formula & space group & case & functional & mean atomic volume [A^3/atom] & experiment \\
\hline
Pb$_5$SnPt$_6$ & R32, rhombohedral & -2.25% biaxial strain in the (0001) plane & PET-MAD-S 1.6 (machine-learned potential) & 21.5 & - \\
Pd$_2$ZrY & Amm2, orthorhombic & - & HISS & 20.5 & - \\
RbHS & P21/m & - & DFT (PBEsol) & 25.5 & - \\
MoPAs & Cmc2$_1$, orthorhombic & -2.25% biaxial strain in the (001) plane & r2SCAN meta-GGA & 15.4 & - \\
breithauptite (NiSb) & P6$_3$/mmc, hexagonal & - & BEEF-vdW & 17.9 & volume = 17.22 Å³/atom (diffraction) \\
Ti$_2$PbO$_5$ & Pmmn, orthorhombic & at 4.5 GPa & PET-MAD-S 1.6+D3(BJ) (machine-learned potential) & 11.5 & - \\
GePbN2O & Cm & - & DFT (PBEsol) & 16.8 & - \\
W$_2$HfO$_8$ & P$\bar{3}$m1, trigonal & - & DFT-LDA & 15.5 & - \\
SnY$_2$La & P4/mmm, tetragonal & - & r2SCAN+D3(BJ)-ATM & 30.3 & - \\
MnCuAl & P4/nmm & - & DFT (PBEsol) & 11.7 & - \\
PdV$_5$ & Cmmm, orthorhombic & at 1.5 GPa & r2SCAN+SOC & 13.3 & - \\
InZnTiHf & P4mm, tetragonal & - & DFT-LDA & 17.3 & - \\
SnGe & R-3m & -2% biaxial strain in the (0001) plane & r2SCAN meta-GGA & 28.3 & - \\
BAl$_2$P$_2$As & P3m1, trigonal & - & DFT (PBEsol) & 18.2 & - \\
SbAlO$_2$S & P4mm, tetragonal & - & MACE-MPA-0 (machine-learned potential) & 14.8 & - \\
Al$_3$CuZn$_2$Sm$_6$ & Cmmm, orthorhombic & - & PET-OMat-S (machine-learned potential) & 24.2 & - \\
CoGe & Pnma & - & PET-OMat-S (machine-learned potential) & 13.3 & - \\
Pb$_3$S$_2$BrCl & Cm, monoclinic & - & PET-OMAD-S (machine-learned potential) & 31.3 & - \\
Al$_3$BP$_4$ & Amm2, orthorhombic & - & PET-OMat-S (machine-learned potential) & 18.5 & - \\
Zn$_2$Mg$_2$La & C2/m, monoclinic & - & DFT-LDA & 22.0 & - \\
Y2GeS & R-3m & - & PET-OMat-S (machine-learned potential) & 23.5 & - \\
ordered K$_{0.5}$Li$_{0.5}$CuBr$_2$ & I222, orthorhombic & +1% uniaxial strain along [010] & PBEsol+D3 & 24.5 & - \\
InAgSiSe$_4$ & I$\bar{4}$, tetragonal & - & r2SCAN meta-GGA & 26.1 & - \\
Sn$_2$Si$_4$GeC & Cmm2, orthorhombic & - & r2SCAN meta-GGA & 20.7 & - \\
Al$_4$FeHf$_3$ & P4/mmm, tetragonal & - & DFT (PBEsol) & 16.5 & - \\
Ag2AlGaS3Te & P1 & - & MACE-MPA-0 (machine-learned potential) & 24.2 & - \\
ordered Cd$_{0.5}$Mg$_{0.5}$S$_{0.25}$Se$_{0.75}$ & P3m1, trigonal & - & SevenNet-0 (machine-learned potential) & 27.6 & - \\
Ga$_2$SrH$_6$ & R3m, rhombohedral & - & HSE06+D3(BJ) & 14.0 & - \\
SnCu$_2$MnTe$_3$Se & Cm, monoclinic & - & SevenNet-0 (machine-learned potential) & 28.4 & - \\
HfNa$_2$BrI$_5$ & I4mm, tetragonal & - & PET-MAD-S 1.6 (machine-learned potential) & 43.8 & - \\
Heusler Co2MnGa & Fm-3m & -2% biaxial strain in the (111) plane & DFT (PBEsol) & 10.9 & - \\
Al$_4$RhSrSi$_2$ & P4/mmm, tetragonal & - & DFT-LDA & 17.8 & - \\